| compound | symmetry | functional | volume [Å³ per atom] | expt. |
|---|---|---|---|---|
| rock-salt SrO | Fm3̄m | GGA-PBEsol | 17 | volume = 17.18 Å³/atom (diffraction) |